First-principles data

compound  symmetry  case  method  remark  maximum zone-center phonon frequency (no LO-TO splitting) [cm-1]  expt.
In₃Ga₄AlAs₈  #6  -  PET-OMAD-S (machine-learned potential)  without LO-TO splitting  354  -
Si₂H₂Cl₄  #14  at 3 GPa  HSE06+D3  without LO-TO splitting  2337  -
C₂H₅N₃S₃  #9  -  rVV10  without LO-TO splitting  3335  -
Ta5Ni  P4/mmm  -  EAM (force field)  without LO-TO splitting  195  -
Ru₉Ir  #187  -  PET-OMat-S (machine-learned potential)  without LO-TO splitting  250  -
A-type lanthanum oxide  -  -2% uniaxial strain along [11-20]  DFT-PBEsol  without LO-TO splitting  441  unstrained La2O3 (P-3m1): highest zone-centre phonon 408 cm⁻¹ (single crystal, Raman spectroscopy)
In₄GaP₄As  #119  -  DFT-r2SCAN  without LO-TO splitting  342  -
LiZn₂SbSe₄  #121  -  MACE-MPA-0 (machine-learned potential)  without LO-TO splitting  340  -